Computed values

| formula | symmetry | experiment | theory | remark | result |
|---|---|---|---|---|---|
| LiBeH3 | C2 | - | r²SCAN | - | density 0.69 g/cm3; decomposition energy (negative if stable) 12 meV atom⁻¹ |
| Li2CdSiTe4 | I-4 | - | r²SCAN | - | magnetization M 0.00 μB per atom |
| TbSc4S5 | I4/m | - | r²SCAN with the coupling to phonons | - | linear specific heat coefficient at the r2SCAN level 23.83 mJ/(mol K²) |
| CdPt3O6 | Cmmm | - | r²SCAN | - | average volume per atom 11.7 Å³ per atom |
| HgIn3Sb3Te | R3m | - | r²SCAN+rVV10 | - | formation energy from the elements -0.20 eV per atom |
| CrB-type calcium monosilicide | Cmcm | resistivity = 282 μΩ cm (polycrystal, 273 K) | r²SCAN | - | resistivity ρ at 300 K 36.9 μΩ cm |
| NbO2(ClO2) | Pnc2 | - | r²SCAN+rVV10 | - | average volume per atom 14.7 Å³ per atom |
| chalcopyrite CdGeP2 | I-42d | - | r²SCAN, averaged at 300 K | - | average hole effective mass 0.34 m_e |
| copper tungsten sulfide | P-42m | - | r²SCAN+D4 | - | magnetization M 0.00 μB per atom |
| potassium borofluoride | P-421c | KBF4 (Pnma): density = 2.55 g/cm³ (298 K) | r²SCAN | - | density 2.43 g/cm3; decomposition energy (negative if stable) 19 meV atom⁻¹; cohesive energy of the solid 4.99 eV per atom |
| CsBiCdCl6 | P312 | - | r²SCAN+rVV10 | - | density 3.50 g/cm3; decomposition energy (negative if stable) 36 meV atom⁻¹; cohesive energy of the solid 2.95 eV per atom |
| CaAl2Se4 | I422 | - | r²SCAN | - | magnetization M 0.00 μB per atom |
| MoTc2B4C | P3m1 | - | time-dependent LDA | - | energy loss at the strongest EEL peak by time-dependent density functional theory 27.1 eV |
| BaHI | P4/nmm | density = 4.8 g/cm³ (PbClF type, 298 K) | r²SCAN | - | density 5.02 g/cm3; decomposition energy (negative if stable) -45 meV atom⁻¹; cohesive energy of the solid 3.32 eV per atom |
| LuCuCd2Se4 | R3m | - | strained cells' levels (r²SCAN, without spin-orbit coupling) | - | electron deformation potential 3.9 eV |
| chromium oxide bromide | Pmmn | - | r²SCAN+rVV10 | the magnetic order is undecided | magnetization M 1.00 μB per atom |